Calculations on ordered Hg0.2Zn0.8Se0.8S0.2 (Imm2) with DFT-r2SCAN yield a magnetization M of 0.00 μB per atom.
Calculations on Sc3Te2Se2 (C2/m) with DFT-r2SCAN yield a magnetization M of 0.00 μB per atom.
With r2SCAN+rVV10, we obtain for Pt3Sb2 (Ibam) a magnetization M of 0.00 μB per atom.
With DFT-r2SCAN, we obtain for K2Na2NbW3O12 (Pmm2) a magnetization M of 0.00 μB per atom.
With DFT-r2SCAN, we obtain for Y2AgS (Cmcm) a magnetization M of 0.00 μB per atom.
Calculations on LaNi2Cu2Al (Cmmm) with DFT-r2SCAN yield a magnetization M of 0.00 μB per atom.
Calculations on InGa7Al24N32 (Cm) with r2SCANh yield a magnetization M of 0.00 μB per atom.
With DFT-r2SCAN, we obtain for CoTeO3 (Pnma) a magnetization M of 0.00 μB per atom.
With DFT-r2SCAN, we obtain for NaLaNi (Cmcm) a magnetization M of 0.00 μB per atom.
Calculations on fcc RuH with DFT-r2SCAN yield a magnetization M of 0.00 μB per atom.
Calculations on KPO3 (Pnma) with DFT-r2SCAN yield a magnetization M of 0.00 μB per atom.
With r2SCAN+rVV10, we obtain for BaSn3 (P63/mmc) a magnetization M of 0.00 μB per atom.
Calculations on BiMoO4 (P21/c) with r2SCAN+rVV10 yield a magnetization M of 0.17 μB per atom.
Calculations on ScP5 (P21/m) with DFT-r2SCAN yield a magnetization M of 0.00 μB per atom.
Calculations on In5As3Se3 (Pmm2) with HSEsol yield a magnetization M of 0.00 μB per atom.
With DFT-HSE06, we obtain for BeHgSi2As4 (I-4) a magnetization M of 0.00 μB per atom.
With r2SCAN+rVV10, we obtain for Ba4SbAsO (I4mm) a magnetization M of 0.00 μB per atom.
With DFT-r2SCAN, we obtain for 6H-BaRuO3 (P63/mmc) a magnetization M of 0.40 μB per atom. When BaRuO3 (3C cubic perovskite, Pm-3m) is measured, the saturation moment per atom is 0.16 μB.
With DFT-r2SCAN, we obtain for LaTiN2 (Pmmn) a magnetization M of 0.00 μB per atom.
With DFT-r2SCAN, we obtain for zircon-type YVO4 a magnetization M of 0.00 μB per atom.
With r2SCAN+rVV10, we obtain for Hf2BBi (P63/mmc) a magnetization M of 0.00 μB per atom.
With r2SCAN+rVV10, we obtain for CdGaSbTe (Pmn21) a magnetization M of 0.00 μB per atom.
With r2SCAN+rVV10, we obtain for Er2Mo2C3 (C2/m) (remark: 4f moments left out) a magnetization M of 0.00 μB per atom.
Calculations on SnTaO3 (C2) with DFT-r2SCAN yield a magnetization M of 0.00 μB per atom.
Calculations on LaPm2Si4 (Immm) with DFT-r2SCAN (remark: 4f moments left out) yield a magnetization M of 0.00 μB per atom.
Calculations on MgTe2O5 (Pbcn) with r2SCAN+rVV10 yield a magnetization M of 0.00 μB per atom.
Calculations on PbY2Te4 (C2/m) with r2SCAN+rVV10 yield a magnetization M of 0.00 μB per atom.
Calculations on Zr5Se (C2/m) with DFT-r2SCAN yield a magnetization M of 0.00 μB per atom.
Calculations on CaNi5Si3 (Pnma) with DFT-r2SCAN yield a magnetization M of 0.00 μB per atom.
Calculations on Sc4Mn4Si7 (I4/mmm) with DFT-r2SCAN yield a magnetization M of 0.00 μB per atom.
Calculations on PdAu (R-3m) with DFT-r2SCAN yield a magnetization M of 0.00 μB per atom.
With r2SCAN0, we obtain for Sr7CrSn8F48 (I4/mmm) (remark: the magnetic order is undecided) a magnetization M of 0.06 μB per atom.